First-principles data

crystal; space group; theory; bulk elastic modulus [GPa]; experimental value
ScPt5; Cmmm; r2SCAN; 231; -
HfGa₇; Fm3̄m; r2SCAN; 82; -
Sc2AgZn; Pmma; r2SCAN; 85; -
calcium hexaboride; Pm3̄m; r2SCAN; 155; bulk modulus = 170 GPa (powder, synchrotron XRD in a diamond anvil cell at room temperature)